DFT results

GGA-PBEsol predicts that Cd2ZnS2Te [I-4m2, tetragonal] has a cell volume per atom of 25.5 Å^3/atom.
TM gives PtSeO4 [I-4] a cell volume per atom of 13.1 Å^3/atom.
GGA-PBEsol gives SrNb2Si2C [P4/mmm, tetragonal] a cell volume per atom of 17.6 Å^3/atom.
PBEsol+U predicts that SrCoO6Cl [P312, trigonal] has a cell volume per atom of 11.7 Å^3/atom.
HSE predicts that L12 Ni3Fe [Pm-3m] (-3% uniaxial strain along [110]) has a cell volume per atom of 11.1 Å^3/atom. Experimentally, unstrained Ni3Fe (Pm-3m) has a volume of 11.14 Å³/atom (diffraction).
GGA-PBEsol gives Mg9InAl2 [P4/mmm] a cell volume per atom of 21.1 Å^3/atom.
PET-OMAD-S (machine-learned potential) predicts that BiInTe2 [R-3m, rhombohedral] has a cell volume per atom of 31.8 Å^3/atom.
GGA-PBEsol predicts that Mg2CdZn3O6 [P3m1, trigonal] ((10-10)-plane biaxial strain: +1.6%) has a cell volume per atom of 10.3 Å^3/atom.